Simulation summary

r2SCAN+D3(BJ)-ATM predicts that a neutral Ga vacancy (site 4 of 4) in Ga8NP7 (R3) (32-atom cell) has a computed widest band gap in the vicinity of the Fermi level of 0.483 eV and a computed HOMO-LUMO energy gap ΔE$_{HL}$ of 0.000 eV. LDA predicts that Cl on the S site (site 3 of 3) in wurtzite-stannite CZTS (substituted fraction x = 1/16) has a computed widest band gap in the vicinity of the Fermi level of 0.558 eV and a computed HOMO-LUMO energy gap ΔE$_{HL}$ of 0.000 eV. HSE06 predicts that Ge substituting for As in a sheet of AsP (12.5% Ge) (remark: doubtful) has a computed widest band gap in the vicinity of the Fermi level of 1.189 eV. M06-SX gives Pb on the Mg site in calcium titanate-type magnesium aluminate (substituted fraction x = 1/6) a computed widest band gap in the vicinity of the Fermi level of 5.009 eV and a computed HOMO-LUMO energy gap ΔE$_{HL}$ of 5.009 eV. HSE06 gives Al on the Y site (site 1 of 2) in rhombohedral LaY$_{2}$LuO$_{6}$ (R3) (substituted fraction x = 1/6) a computed widest band gap in the vicinity of the Fermi level of 5.537 eV and a computed HOMO-LUMO energy gap ΔE$_{HL}$ of 5.537 eV. r2SCAN gives Se substituting for Bi in Rb2KAu3Bi2 (R-3m) (1 in 8) a computed widest band gap in the vicinity of the Fermi level of 0.568 eV and a computed HOMO-LUMO energy gap ΔE$_{HL}$ of 0.000 eV. r2SCAN+rVV10 predicts that Al on the Ga site in trigonal In$_{5}$GaTeSe$_{5}$ (P3m1) (substituted fraction x = 1/4) has a computed widest band gap in the vicinity of the Fermi level of 0.619 eV and a computed HOMO-LUMO energy gap ΔE$_{HL}$ of 0.619 eV. Experimentally, WTe2 (1T' monolayer, Pmn21) has a band gap of 0.06 eV (monolayer, film, doped, ARPES). HSE06 predicts that Ge on the Te site in 2H-tungsten ditelluride (substituted fraction x = 1/16) has a computed widest band gap in the vicinity of the Fermi level of 0.735 eV and a computed HOMO-LUMO energy gap ΔE$_{HL}$ of 0.735 eV. HSE06 predicts that orthorhombic Sr$_{2}$ZnO$_{3}$ (Pnma) has a computed widest band gap in the vicinity of the Fermi level of 4.291 eV and a computed HOMO-LUMO energy gap ΔE$_{HL}$ of 4.291 eV. r2SCAN predicts that a neutral Sb-on-Te antisite (6-fold site) in a sheet of Bi2Sb2Se3Te3 (20-atom cell) has a computed widest band gap in the vicinity of the Fermi level of 0.209 eV and a computed HOMO-LUMO energy gap ΔE$_{HL}$ of 0.209 eV. r2SCAN predicts that the neutral F self-interstitial in trigonal InMnGaF$_{6}$ (P312) (calculated in a cell of 27 atoms) has a computed widest band gap in the vicinity of the Fermi level of 3.413 eV and a computed HOMO-LUMO energy gap ΔE$_{HL}$ of 0.000 eV. N12-SX predicts that Nb on the Mg site in tetragonal magnesium acetylide (MgC$_{2}$) (P4$_{2}$/mnm) (substituted fraction x = 1/16) has a computed widest band gap in the vicinity of the Fermi level of 2.091 eV, a computed HOMO-LUMO energy gap ΔE$_{HL}$ of 1.116 eV, a total magnetization of the cell of 1 Bohr magnetons and a largest atomic spin magnetic moment of 0.610 Bohr magnetons. RS-DDH predicts that monoclinic Ba$_{2}$LaTaO$_{6}$ (C2/m) has a computed widest band gap in the vicinity of the Fermi level of 5.726 eV and a computed HOMO-LUMO energy gap ΔE$_{HL}$ of 5.726 eV. HISS predicts that Cu on the Mg site (site 3 of 3) in monoclinic Mg$_{3}$Cd$_{2}$Zn$_{2}$O$_{7}$ (Cm) (substituted fraction x = 1/9) has a computed widest band gap in the vicinity of the Fermi level of 3.164 eV, a computed HOMO-LUMO energy gap ΔE$_{HL}$ of 3.164 eV, a total magnetization of the cell of 1 Bohr magnetons and a largest atomic spin magnetic moment of 0.809 Bohr magnetons. HISS gives S on the Se site in monoclinic lithium hydrogen selenide (LiHSe) (Cc) (substituted fraction x = 1/24) a computed widest band gap in the vicinity of the Fermi level of 4.282 eV and a computed HOMO-LUMO energy gap ΔE$_{HL}$ of 4.282 eV. HSE06 predicts that Se on the O site (next to 2 Ba and 4 Sr) in cubic BaSr$_{3}$O$_{4}$ (Pm-3m) (substituted fraction x = 1/16) has a computed widest band gap in the vicinity of the Fermi level of 3.412 eV and a computed HOMO-LUMO energy gap ΔE$_{HL}$ of 3.412 eV.